Calculated properties

At the PET-OMat-S (machine-learned potential) level, AlCoMoTi (space group F-43m, cubic) shows a heat of formation of -0.02 eV/atom.

According to PET-OMat-S (machine-learned potential), Hf5GaSn3 (space group P63/mcm) has a volume per atom of 20.9 Å^3/atom.

According to GGA-PBE, F<sub>4</sub>MgMn (space group Cmmm, orthorhombic) (remark: doubtful: it includes the strain energy of another functional's geometry) has a heat of formation of -2.88 eV/atom.

At the rev-vdW-DF2 level, HfZrCl8 (space group P2) (-1.5% biaxial strain in the (001) plane) shows a volume per atom of 26.5 Å^3/atom.

According to GGA-PBEsol, HgPbSSe (space group R3m, rhombohedral) (P = 4 GPa) has a volume per atom of 22.9 Å^3/atom.

According to GGA-PBEsol, Ge<sub>2</sub>Si (space group I-4m2, tetragonal) has a CBM effective mass of 0.26 m0.

At the PW91 level, wurtzite indium nitride shows a volume per atom of 16.1 Å^3/atom. Experimentally, InN (P63mc) has a volume of 15.39 Å³/atom (diffraction).

According to GGA-PBEsol, Ca<sub>4</sub>FeO<sub>8</sub>Ta (space group Cmmm, orthorhombic) has a volume per atom of 12.2 Å^3/atom.

According to GGA-PBE, HfTiC2 (space group Pmmn) has a heat of formation of -0.88 eV/atom.

At the GGA-PBEsol level, O<sub>6</sub>Pb<sub>2</sub>SnTi (space group P4mm, tetragonal) (ε_[001] = +1%, uniaxial) shows an E<sub>strain</sub> of 0.158 meV atom⁻¹ and a stress along the uniaxial loading direction (positive for tension) of 0.546 GPa.

According to r²SCAN, MoS<sub>6</sub>TaW (space group P3m1, trigonal) (+0.75% isotropic strain within the (0001) plane) has a density of electronic states g(E) within roughly 0.2 eV on either side of the Fermi level of 0.257 states/eV per atom.

According to DFT-LDA, ScCu2InO4 (space group C2/m) has a calculated energy gap of 1.17 eV.